Simulation summary

| Formula | Method | Volume [Å³ per atom] | experimental value |
|---|---|---|---|
| 1T-PtTe2 | LDA | 23.8 | volume 24.43 Å³/atom (diffraction) |